In the lab, C40H42 (P-1) shows an optical gap of 2.47 eV (film, optical absorption onset). HSE06+D3(BJ) predicts that C40H42 in P-1, No. 2 (at 1 GPa) has a computed band-gap energy of 1.97 eV.
DFT-r2SCAN predicts that Hf4InC2Bi in P-6m2, No. 187 has a formation energy per atom of -0.78 eV atom⁻¹.
DFT-PBEsol predicts that intermetallic Pt4Cu3Ag2 in Imm2, No. 44 has a computed band-gap energy of 0.00 eV.
LC-ωPBE predicts that the strontium cadmium tungsten oxide SrCdW2O8 in I-4, No. 82 has a computed band-gap energy of 10.17 eV.
MACE-MPA-0 (machine-learned potential) predicts that the copper tin oxide Cu6SnO8 in Fm-3m, No. 225 has a Hill-averaged shear modulus GH of 31.36 GPa, an aggregate Young's modulus Y (VRH) of 86.88 GPa, a single-crystal elastic constant C11 of 176.2 GPa, a single-crystal elastic constant C12 of 101.2 GPa, a single-crystal elastic constant C44 of 27.83 GPa and a ν_VRH of 0.385.
rVV10 gives C2H6Hg2O6S2 in C2/c, No. 15 a conduction-band effective mass of 0.61 m_0.
SevenNet-l3i5 (machine-learned potential) gives LaCuV2O7Cl in P4/mmm an atomic volume of 13.4 Å3/atom.
DFT-PBEsol gives Cd3Be2Se4Te in Imm2, No. 44 a polycrystalline transverse sound velocity of 2.013 km/s and a Debye temperature from elastic wave velocities of 233.0 K.
PET-OMAD-S (machine-learned potential) gives the mercury zinc sulfide Hg3ZnS4 in Amm2, No. 38 a K0 of 62 GPa.
GFN1-xTB (tight binding) predicts that HfPd8 in I4/mmm (+2% uniaxial strain along [001]) has a ΔE vs. the undeformed cell of 1.529 meV/atom and a uniaxial tensile stress (negative in compression) of 1.504 GPa.
vdW-DF3-opt1 predicts that the strontium calcium arsenide SrCaAs4 in C2/m, No. 12 has a formation energy per atom of -0.68 eV atom⁻¹.
Measurements on AsO2 (Pnma) at ambient pressure find a volume of 13.63 Å³/atom (diffraction). rev-vdW-DF2 predicts that AsO2 in Pmna, No. 53 (at 1.5 GPa) has an atomic volume of 13.4 Å3/atom.